DFT results

Calculations on YSc$_{2}$In$_{3}$S$_{6}$ (C2/m, monoclinic) with DFT (PBEsol) (remark: doubtful) yield a mean electronic relative permittivity of 10.69 and a long-wavelength refractive index (mean over directions) of 3.270.
Calculations on hexagonal diamond Si (P6$_{3}$/mmc, hexagonal) ((11$\bar{2}$0) in-plane biaxial strain of +1%) with spline MEAM (force field) yield a volume of 20.2 Å³/atom. Measurements on unstrained Si (Fd-3m) find a volume of 20.02 Å³/atom (300 K, diffraction).
Calculations on SrCa$_{5}$P$_{3}$At$_{3}$ (Cm, monoclinic) with r²SCAN+D3(BJ) (remark: doubtful: it includes the strain energy of another functional's geometry) yield a formation energy of -1.66 eV/atom.
With DFT-LDA, we obtain for InGa$_{2}$AlO$_{6}$ (R$\bar{3}$, rhombohedral) (at p = 10 GPa) a computed smallest direct gap of 3.283 eV.
With HISS, we obtain for ZrTi2W (P4/mmm) a computed band gap of 0.00 eV.
Calculations on KRbMg3GeP4 (P2) with HSE06 hybrid DFT (remark: doubtful: it includes the strain energy of another functional's geometry) yield an energy of mixing from Rb2Mg3GeP4 and K2Mg3GeP4 in the C222 structure of 0.275 meV/atom.
With MACE-MPA-0 (machine-learned potential), we obtain for SrCaYAgSe4 (P2/m) a volume of 26.8 Å³/atom.
With DFT-LDA, we obtain for Pt$_{2}$S$_{2}$SeTe (Pm, monoclinic) (remark: doubtful: it includes the strain energy of another functional's geometry) a formation energy of -0.44 eV/atom.
With HSE06+D3(BJ), we obtain for AgAuS (P2$_{1}$/m, monoclinic) ((100) in-plane biaxial strain of +1%) a computed smallest direct gap of 0.535 eV, an energy relative to the unstrained cell of 0.603 meV/atom and a mean in-plane stress, positive in tension of 0.504 GPa.
With SevenNet-l3i5 (machine-learned potential), we obtain for Ag$_{2}$CuSiS$_{4}$ (I$\bar{4}$, tetragonal) a volume of 20.5 Å³/atom.
Calculations on AlB$_{2}$PAs$_{2}$ (Imm2, orthorhombic) with HSE06 hybrid DFT yield a computed smallest direct gap of 2.084 eV.
Calculations on BaCuSn3 (I4mm) with TM yield a computed band gap of 0.00 eV.
Calculations on K$_{2}$FeGeTe$_{4}$ (I$\bar{4}$2m, tetragonal) (+1% uniaxial deformation along [001], cell otherwise fixed) with DFT (PBEsol) yield a largest spin moment on one atom of 3.244 μB, an energy relative to the unstrained cell of 0.558 meV/atom and a uniaxial stress, positive in tension of 0.574 GPa.
With r2SCAN meta-GGA, we obtain for Mg$_{3}$Hf$_{2}$ (R$\bar{3}$m, rhombohedral) a density of states within about 0.2 eV of the Fermi level of 0.497 states/eV per atom.
Calculations on Be$_{2}$Zn$_{3}$S$_{3}$Se$_{2}$ (R3m, rhombohedral) with DFT (PBEsol) yield a bulk modulus of 78 GPa.
With DFT (PBEsol), we obtain for ordered Ga$_{0.5}$Al$_{0.5}$N (Cm, monoclinic) a volume of 10.9 Å³/atom.